BaPbSn2O6 (Pmm2), neutral Ba-on-Pb antisite, 40-atom cell, from the pure elements by HSE06 hybrid DFT (remark: doubtful: it includes the strain energy of another functional's geometry) => ΔE_f -4.48 eV
ZrCoZn4 (Pmma), neutral vacancy on the Zn sublattice (next to 2 Co), 24-atom cell by HSE06 hybrid DFT => density of states N(E) averaged over approximately E_F ± 0.4 eV 0.405 states/eV per atom
La3Pt4Ge2 (C2/m) by GGA-PBEsol => Debye temperature (elastic) 180.8 K
Fe10Si (100) (C2/m), 14.9 Å film by HSE06 hybrid DFT => work function φ 3.83 eV
Zr5Ru (C2/m), (100) surface, 5.1 Å film by HSE06 hybrid DFT => work function φ 3.52 eV
La2PdN2 (I4/mmm) by PET-OMat-S (machine-learned potential) => compression modulus 100 GPa
Hf2TiRh3 (P4/mmm), (110) surface, 8.7 Å film by HSE06 hybrid DFT (remark: doubtful: it includes the strain energy of another functional's geometry) => surface energy γ 1.66 J/m^2
Zr4Ir4SiGe3 (Pm) by r2SCAN+rVV10 => density of states N(E) averaged over approximately E_F ± 0.4 eV 0.512 states/eV per atom, formation energy referenced to the Pnma phases of ZrIrGe and ZrIrSi -2.722 meV/atom
NiPtAl2O8 (Pmmm) by r2SCAN meta-GGA => E_f -1.62 eV/atom
Cs2PdH2 (Pnnm), substitutional Pt impurity at the Pd site, 1 in 6 by SevenNet-0+D3(BJ) (machine-learned potential) => substitutional energy -0.04 eV
RhCoNiAl3 (P3m1), (11-20) surface, 4.1 Å film by r2SCAN meta-GGA => density of states N(E) averaged over approximately E_F ± 0.2 eV 0.514 states/eV per atom, spin polarization ratio near the Fermi energy 8.22 %, largest on-site spin moment 1.515 μB
BiCoO3 (bismuth cobaltite) (Pnma), (100)-oriented surface, 10.9 Å film by CHGNet 0.3.0 (machine-learned potential) => surface energy γ 0.32 J/m^2
Ca2ZnNAs (010) (P2_1/m), 3.8 Å film by WC => ionization energy 2.27 eV
L12 Au3Cu, substitutional Co impurity at the Au site, 1 in 24 by GGA-PBEsol => density of states N(E) averaged over approximately E_F ± 0.4 eV 0.382 states/eV per atom, spin polarization ratio near the Fermi energy -23.87 %, total spin magnetic moment of the cell 0.982 μB, largest on-site spin moment 1.464 μB
Ir2Al3 (P-3m1), neutral Kr interstitial, 45-atom cell, Al-rich by PET-OMat-S (machine-learned potential) => ΔE_f 3.63 eV
Mo9Pt2Ag (P2/m), neutral Ag-on-Pt antisite, 24-atom cell, from the pure elements by r2SCAN+D3(BJ) => ΔE_f 2.13 eV
InSb (Cmcm), Ga substituting for In (site 1 of 2), 16.7% Ga by r2SCAN meta-GGA => density of states N(E) averaged over approximately E_F ± 0.4 eV 0.373 states/eV per atom
MnTe2 (manganese ditelluride) (P-3m1) by SCAN+rVV10 => density of states N(E) averaged over approximately E_F ± 0.4 eV 0.369 states/eV per atom, spin polarization ratio near the Fermi energy 70.01 %, largest on-site spin moment 3.782 μB; vs expt.: MnTe2 (Pa-3): ordered moment 4.28 μB (for Mn, at 4 K)
BeCdSi2P4 (Ama2) by GGA-PBEsol => density of states N(E) averaged over approximately E_F ± 0.4 eV 0.157 states/eV per atom
Mo8C3P (P422) by AM05 => computed VBM–CBM gap 0.00 eV
MoSi2-type Au2Al (I4/mmm) by AM05 => density of states N(E) averaged over approximately E_F ± 0.4 eV 0.231 states/eV per atom
ScAl2Si (I-4m2) by PET-MAD-S 1.6 (machine-learned potential) => elastic constant C44 74.95 GPa, VRH Poisson's ratio 0.193, polycrystalline longitudinal elastic wave velocity v_l 7.575 km/s, transverse acoustic velocity v_T in polycrystalline form 4.672 km/s, Debye temperature (elastic) 602.6 K
Ag6SiSO8 (I4_1/amd), substitutional Na impurity at the Ag site (5-fold site), 1 in 12 by HSE06 hybrid DFT => computed E_LUMO − E_HOMO 1.315 eV
LaSeCl (Pnma), (100) surface, 11.3 Å film by r2SCAN meta-GGA => ionization energy 5.97 eV